Calculated properties

WZ InAs by DFT (LDA) → volume 27.2 A^3/atom [experiment: InAs (F-43m): volume 27.79 Å³/atom (diffraction)]
ordered Sn₀.₅Si₀.₅O₂ (P2₁, #4), (100) biaxial strain, ε = -1.6% by MACE-MPA-0 (machine-learned potential) → volume 18.1 A^3/atom
perovskite NaSbO3 (Pnma) by PET-MAD-S 1.6 (machine-learned potential) → volume 11.3 A^3/atom [experiment: volume 11.21 Å³/atom (diffraction)]
Ti₃CN₂ (C2/m, #12), C2/m ordered phase by DFT-PBE → volume 9.8 A^3/atom
TiO2-II (Pbcn), +1.6% uniaxial strain along [001] by GFN1-xTB (tight binding) → volume 9.2 A^3/atom [experiment: unstrained TiO2 (P42/mnm): volume 10.40 Å³/atom (diffraction)]
2H-AlCuO₂, (0001) biaxial strain, ε = -1% by CHGNet 0.3.0 (machine-learned potential) → volume 10.1 A^3/atom [experiment: unstrained AlCuO2 (P63/mmc): volume 9.99 Å³/atom (diffraction)]
4H-SiC, (0001) biaxial strain, ε = -1.6% by Tersoff (force field) → volume 10.1 A^3/atom [experiment: unstrained SiC (24-layer polytype, R3m): volume 10.37 Å³/atom (diffraction)]
SrCeH6 (R-3m) by MACE-MPA-0 (machine-learned potential) → volume 10.4 A^3/atom
ordered Si₀.₅Ge₀.₅ (P6₃/mmc, #194) by GFN1-xTB (tight binding) → volume 18.6 A^3/atom
SrCaO2 (R-3m), +1.2% uniaxial strain along [0001] by DFT (LDA) → volume 14.8 A^3/atom
CuAgCo₂ (Cm, #8) by DFT-PBEsol → volume 12.4 A^3/atom
Mo₂W₂TaC₅ (P6̄m2, #187), P6̄m2-type order, 13% pairs of dissimilar atoms by PET-MAD-S 1.6 (machine-learned potential) → volume 10.7 A^3/atom
Ga₂B₂AsSb₃ (Pm, #6) by DFT-PBEsol → volume 21.5 A^3/atom
Ga6P4SbAs (Cm) by GFN1-xTB (tight binding) → volume 23.6 A^3/atom
Sn₂CuAu (R3, #146), (0001) biaxial strain, ε = +1% by DFT-PBE → volume 21.9 A^3/atom
C14 Laves phase NbFe2 (P63/mmc), +2% biaxial strain in the (0001) plane by MEAM (force field) → volume 13.9 A^3/atom
LaFeAl2O6 (Fm-3m) by RPBE (remark: not the ground state) → volume 10.8 A^3/atom
Ta₂Se₅ (Cmmm, #65), 0.5 GPa by SevenNet-l3i5 (machine-learned potential) → volume 28.3 A^3/atom
MnB₂ (P6/mmm, #191), 10 GPa by DFT-PBEsol → volume 7.2 A^3/atom [experiment: MnB2 (P6/mmm) at ambient pressure: volume 7.92 Å³/atom (diffraction)]
AlGa₂Sb₃ (P3m1, #156) by DFT (LDA) → volume 27.9 A^3/atom
MgTa2O6 (Cmmm) by DFT-PBEsol → volume 11.5 A^3/atom [experiment: MgTa2O6 (P42/mnm): volume 11.38 Å³/atom (diffraction)]
Ta₂O₅ (Cmmm, #65), (001) biaxial strain, ε = +2.25% by DFT-r2SCAN → volume 14.4 A^3/atom [experiment: unstrained Ta2O5 (Pmmm): volume 12.73 Å³/atom (diffraction)]
Hg-1223 (Cu₃Ca₂Ba₂HgO₈), (100) biaxial strain, ε = +1.5% by CHGNet 0.3.0 (machine-learned potential) → volume 15.5 A^3/atom
Cu₂Co (P3̄m1, #164) by SevenNet-0 (machine-learned potential) → volume 11.3 A^3/atom
Cd₂SbCl (P3m1, #156) by PET-OMat-S (machine-learned potential) → volume 30.9 A^3/atom
Nb₂SrBaO₆ (P4/mmm, #123), 3 GPa by DFT-PBE → volume 13.5 A^3/atom
AlBi₂LaO₆ (R3, #146), 7.5 GPa by PET-OMat-S (machine-learned potential) → volume 13.7 A^3/atom
SnCuAg₂ (P3m1, #156), 20 GPa by PET-MAD-S 1.6 (machine-learned potential) → volume 15.4 A^3/atom
Mg3ZnS2Se2 (I4/mmm), +1.5% uniaxial strain along [100] by MACE-MPA-0 (machine-learned potential) → volume 19.2 A^3/atom
InLa₂ (P6₃/mmc, #194), (0001) biaxial strain, ε = +2% by DFT-r2SCAN → volume 33.8 A^3/atom
LiScH₂F₂ (R3m, #160) by optB88-vdW → volume 10.7 A^3/atom
AlB₃N₃As (Pmm2, #25) by r2SCAN+D3(BJ) → volume 11.9 A^3/atom